We ran rev-vdW-DF2 on orthorhombic germanium(II) sulfide in Pnma (under biaxial strain of -1% in the (100) plane) and found that its lattice constant a is 10.60 Å, its lattice constant b is 3.648 Å, its c lattice constant is 4.234 Å, its crystallographic density Dx is 4.246 g cm⁻³, its average nearest-neighbor distance ⟨dNN⟩ is 2.457 Å and its shortest S–neighbor distance in the first coordination shell is 2.457 Å. Experimentally, GeS (Pnma) has a = 10.44, b = 3.65, c = 4.3 Å (diffraction, on the paper's own axes). Experimentally, unstrained GeS (orthorhombic, B16 type, Pnma) has a density of 4.2 g/cm³. When TiS in P63/mmc is calculated with vdW-DF-C09, the density of states within about 0.2 eV of the Fermi energy is 0.543 states/eV per atom. When InLiCs2I6 in P4/mmm is calculated with GGA-PBE, the cell volume per atom is 44.7 A^3/atom. When Al3Sb2As in P3m1 is calculated with PET-MAD-S 1.6 (machine-learned potential), the E_form is -0.34 eV per atom. We ran revTPSS on Co9NbTa2 in P-3m1 (under an applied pressure of 5 GPa) and found that its calculated bandgap energy is 0.00 eV. We ran GGA-PBEsol on Mo3W2HfN6 in P-3m1 ((11-20) plane strained biaxially by +2.25%, remaining dimensions unchanged) and found that its density of states within about 0.4 eV of the Fermi energy is 0.426 states/eV per atom, its strain energy is 27.36 meV atom⁻¹ and its half-trace of the in-plane stress tensor (compression negative) is 18.52 GPa. When GeSi2O6 in C222 (+1% axial strain in the [001] direction) is calculated with rigid-ion Morse (force field), the strain energy is 0.405 meV atom⁻¹ and the axial stress under uniaxial loading (tensile positive) is 0.893 GPa. We ran GGA-PBE on alpha-LiAlO2 in R-3m (on the lattice of LiNiO2) and found that its calculated bandgap energy is 5.51 eV. When Ge5Si3 in P3m1 (-2.4% uniaxial strain along [0001]) is calculated with PET-OMat-S (machine-learned potential), the frequency of the lowest Γ-point optical mode (negative values denote imaginary frequencies) is 53.05 cm-1. When FeCo2CSn in P4/mmm is calculated with GGA-PBEsol, the density of states within about 0.2 eV of the Fermi energy is 0.844 states/eV per atom, the spin polarization near EF is 0.39 % and the highest spin moment of any atom is 1.156 Bohr magnetons. When InAl2PAs2 in Imm2 is calculated with GGA-PBE, the calculated bandgap energy is 1.12 eV. When Co3Cu4 in R-3m (+1% biaxial strain in the (0001) plane) is calculated with MEAM (force field), the cell volume per atom is 11.7 A^3/atom. We ran LDA (VWN) on NaCl-type manganese monotelluride (remark: not the ground state) and found that its density of states within about 0.2 eV of the Fermi energy is 0.763 states/eV per atom, its mean Fermi velocity ⟨vF⟩ is 4.819 10⁵ m/s, its spin polarization near EF is -30.80 % and its highest spin moment of any atom is 4.104 Bohr magnetons. In the lab, MnTe (P63/mmc) shows an ordered moment of 4.62 μB (for Mn, at 2 K, by neutron diffraction, on a single crystal). We ran GGA-PBEsol on ScGaNb2O8 in C222 and found that its calculated bandgap energy is 2.07 eV. When platinum diarsenide (PtAs2) in P-3m1 (initial space group C2/m) is calculated with MACE-MPA-0 (machine-learned potential) (remark: doubtful: it includes the strain energy of another functional's geometry), the E_form is -0.17 eV per atom. Experiment gives PtAs2 (Pa-3) a formation enthalpy of -175.7 kJ/mol (powder, 298 K, torsion effusion decomposition pressures). We ran GGA-PBEsol on Cr2YLaO6 in R3 (-1% axial strain in the [0001] direction) and found that its calculated bandgap energy is 1.54 eV.